{"compound": "AlGaNP", "space_group": "P3m1", "system": "-2% biaxial strain in the (0001) plane", "method": "GGA-PBEsol", "relative change in the (0001) interplanar spacing [%]": 0.958}
{"compound": "TaTi7SiC3", "space_group": "Cm", "method": "GGA-PBE", "ΔEf [eV per atom]": -0.44}
{"compound": "NiRu3", "space_group": "P-6m2", "system": "+3% biaxial strain in the (0001) plane, other dimensions held", "method": "GGA-PBE", "average DOS within approximately ±0.2 eV of the Fermi level [states/eV per atom]": 1.088, "average Fermi velocity [10⁵ m/s]": 3.761, "energy relative to the unstrained structure [meV/atom]": 45.10, "average in-plane stress (tensile positive) [GPa]": 16.77}
{"compound": "Ba2PbZr3O9", "space_group": "P4/mmm", "system": "at 10 GPa", "method": "GGA-PBEsol", "me* [mₑ]": 0.54}
{"compound": "Pt2SnTiS8", "space_group": "C2/m", "method": "GGA-PBEsol", "remark": "doubtful: it includes the strain energy of another functional's geometry", "ΔEf [eV per atom]": -0.64}
{"compound": "AlGaAs2", "space_group": "Cm", "system": "+1.6% biaxial strain in the (100) plane", "method": "GFN1-xTB (tight binding)", "average volume per atom [Å3/atom]": 23.3}
{"compound": "Ga7BP8", "space_group": "Pm", "method": "GGA-PBEsol", "me* [mₑ]": 0.26}
{"compound": "AlGaTi2", "space_group": "P4/mmm", "method": "r²SCAN", "average DOS within approximately ±0.2 eV of the Fermi level [states/eV per atom]": 0.715, "average Fermi velocity [10⁵ m/s]": 4.020}
{"compound": "TiPbSe2Te2", "system": "sheet, on the lattice of TiSnSe2Te2", "method": "GGA-PBEsol", "average DOS within approximately ±0.2 eV of the Fermi level [states/eV per atom]": 0.515}
{"compound": "SbI3Cl8", "space_group": "P-1", "system": "-0.5% uniaxial strain along [100]", "measured": "unstrained SbI3Cl8 (P-1): volume 31.29 Å³/atom (diffraction)", "method": "PBE+D3(BJ)", "average volume per atom [Å3/atom]": 31.8}
{"compound": "Ba2Cs2Cl5Br", "space_group": "Cmmm", "method": "PET-OMAD-S (machine-learned potential)", "ΔEf [eV per atom]": -2.26}
{"compound": "NiO", "space_group": "Fm-3m", "measured": "highest zone-centre phonon 399 cm⁻¹ (at room temperature, by infrared reflectivity, on a single crystal)", "method": "MACE-MPA-0 (machine-learned potential)", "remark": "not the ground state; without LO-TO splitting", "ω_max(Γ) [1/cm]": 272}
{"compound": "Rb2WI6", "space_group": "Fm-3m", "method": "GGA-PBE", "average volume per atom [Å3/atom]": 42.6}
{"compound": "MoS2", "system": "2D sheet", "method": "HSE", "computed min. direct gap [eV]": 2.425}
{"compound": "IrSi", "space_group": "P2_13", "method": "PET-MAD-S 1.6 (machine-learned potential)", "lowest zone-centre optic mode frequency (negative when imaginary) [1/cm]": 114.2}
{"compound": "Ge2STe", "space_group": "Pm", "method": "GGA-PBE", "average volume per atom [Å3/atom]": 26.0}